Calculated properties

body-centered tetragonal In by PET-OMat-S (machine-learned potential) → volume 27.5 Å³/atom; vs experimental value: volume 26.02 Å³/atom (diffraction)
trigonal RuNbHfN3 (space group P312) by HSE06 → volume 10.7 Å³/atom
Cd2SnPbGe2P2As2 (space group P1) by MACE-MPA-0 (machine-learned potential) → volume 24.9 Å³/atom
tetragonal ordered Hf0.5Ti0.5SiS4 (space group I-4m2) by PBEsol → volume 19.7 Å³/atom
Al2BPAs2 (space group P3m1) by SCAN+rVV10 → volume 19.0 Å³/atom
Ca2YS3 (space group P-3m1), +3% uniaxial strain along [0001] by mBEEF → volume 23.0 Å³/atom
orthorhombic SnAg2BaS4 (space group I222) by HSE06 → volume 25.6 Å³/atom; vs experimental value: volume 24.78 Å³/atom (diffraction)
tetragonal SnAl4Pt (space group P4/mmm) by r2SCAN+rVV10 → volume 19.6 Å³/atom